Simulation summary

At the rSCAN level, substitutional Cl on the O site (site 4 of 4) in MgZn₅O₆ (magnesium zinc oxide) (R3, No. 146) (16.7% Cl substitution) shows a calculated width of the largest electronic gap close to EF of 1.811 eV and a calculated E_gap (HOMO-LUMO) of 0.000 eV.
At the DFT-LDA level, a sheet of 3R-NbS2 (R3m) (1 layer) shows a DOS within ~0.2 eV of EF of 0.910 states/eV per atom.
Experimentally, Ca2N (R-3m) has a work function of 3.5 eV (photoemission). At the DFT (PBEsol) level, a (112̄0)-oriented surface of Ca₂N (calcium nitride) (R3̄m, No. 166) (thickness t = 3.6 Å) (remark: doubtful) shows a WF of 2.09 eV.
According to PW91, a K₄ZnPAs(112̄0) slab (R3m, No. 160) (thickness t = 5.6 Å) (remark: doubtful: it includes the strain energy of another functional's geometry) has a surface energy σ of 0.30 J/m^2.
According to DFT (PBE), ordered Hf₀.₅Ti₀.₅Si₂ (Amm2, No. 38) (-2.4% biaxial strain in the (010) plane, indexed on the ordered cell) has a DOS within ~0.4 eV of EF of 0.289 states/eV per atom.
According to DFT-LDA, substitutional B on the Si site (site 2 of 2) in SnSi₂Ge₃ (P3m1, No. 156) (substituted fraction x = 1/8) has an energy of substitution of 0.93 eV.
According to PBE+D3(BJ), a 2D sheet of ordered Mg₀.₅Cd₀.₅Cl₂ (P2/c, No. 13) (number of layers: 2) has a mean nearest-neighbor separation of 2.537 angstrom, a z_max − z_min of the atomic positions of 8.774 angstrom and an avg. interlayer spacing of 5.900 angstrom.
According to r2SCAN+D3(BJ)-ATM, a neutral Mo self-interstitial in Mo₃ReS₈ (molybdenum rhenium sulfide) (Pmm2, No. 25) (cell size N_atoms = 24) (remark: doubtful: the cells may differ in a second way, such as a distortion that only some of them made, so their differences needn't come from the stated change) has a DOS within ~0.4 eV of EF of 0.330 states/eV per atom.
At the PET-MAD-S 1.6 (machine-learned potential) level, a neutral P vacancy in NbPS (Immm) (30-atom cell, from the pure elements) shows a formation energy of 1.53 eV.
According to DFT (PBE), In₂GaAlSe₆ (indium gallium aluminum selenide) (R3, No. 146) has an average volume per atom of 24.0 Å³ per atom.
At the DFT (PBEsol) level, Ag₄Al₃GaSe₄Te₄ (C2, No. 5) shows a directional harmonic mean hole mass ⟨1/mh*⟩⁻¹ of 0.216 mₑ and an alloy formation enthalpy from the I212121 parent compounds AgAlSeTe and AgGaSeTe of 0.508 meV per atom.
At the PBE+D3 level, a 2D sheet of ordered CuS₀.₅Te₀.₅ (P4mm, No. 99) (number of layers: 2) shows a cleaving energy of 0.81 J/m^2.
As measured, Na3Sb (P63/mmc) has an ionisation energy of 3.1 eV (film, photoelectric threshold energy, photoemission threshold). At the SCAN level, a Na3As-type Na₃Sb(0001) slab (thickness t = 9.5 Å) shows a valence band maximum below the vacuum level of 2.92 eV.
At the hybrid DFT (HSE06) level, a (112̄0)-oriented surface of NaSnN (sodium tin nitride) (P6₃mc, No. 186) (thickness t = 6.6 Å) shows a calculated smallest direct gap of 1.357 eV.
According to DFT (PBEsol), Sc substituting for Ta in TaW2Si6 (C2/m) (1 in 5) has an energy of substitution of 0.67 eV.
According to hybrid DFT (HSE06), a neutral Pb-on-S antisite defect in B1 PbS (cell size N_atoms = 54) has a calculated E_gap (HOMO-LUMO) of 0.124 eV and a largest single-site spin moment (m_max) of 0.605 Bohr magnetons.